Calculated properties

| Formula | Space group | System | Theory | Result | experiment |
|---|---|---|---|---|---|
| hcp Cd | - | - | DFT-PBEsol | unit-cell parameter a 2.940 Å; unit-cell edge length c 5.640 Å; density ρ 8.842 g/cm3; mean nearest-neighbor separation 2.940 Å | a = 2.98, c = 5.63 Å (hcp, 298 K), density 8.65 g/cm³ (distorted hexagonal) |
| PtPdSe2S2 | P-1 | uniaxial strain ∥ [001]: -2% | rev-vdW-DF2 | unit-cell parameter a 5.614 Å; cell length b 5.722 Å; unit-cell edge length c 7.764 Å; density ρ 6.979 g/cm3; mean nearest-neighbor separation 2.310 Å; minimum first-shell distance around S 2.129 Å | - |
| Nd2FeAs2 | Ibam | - | DFT-PBE | unit-cell parameter a 6.231 Å; cell length b 12.45 Å; unit-cell edge length c 6.058 Å | - |
| rock salt NaH | - | - | DFT-PBE | unit-cell parameter a 4.838 Å; density ρ 1.408 g/cm3; mean nearest-neighbor separation 2.419 Å; minimum first-shell distance around Na 2.419 Å; longest Na bond length in the first coordination shell 2.419 Å | a = 4.883 Å (cubic rock salt, 300 K, synchrotron powder X-ray diffraction), density 1.396 g/cm³ (rock-salt) |